Simulation summary

At the WC level, Cd2Sc2InGaO8 in C2/m shows a theoretical VBM–CBM gap of 1.71 eV.

At the rSCAN level, Pb2TiNbO6 in P4/mmm shows a theoretical VBM–CBM gap of 0.00 eV.

According to GGA-PBEsol, Hf2CrN3 in C2/c has a theoretical VBM–CBM gap of 0.00 eV.

At the HSE06@PBE level, InYO3 in P3m1 shows a theoretical VBM–CBM gap of 3.51 eV. When InYO3 (P63cm) is measured, the band gap is 3.8 eV (powder, diffuse reflectance edge).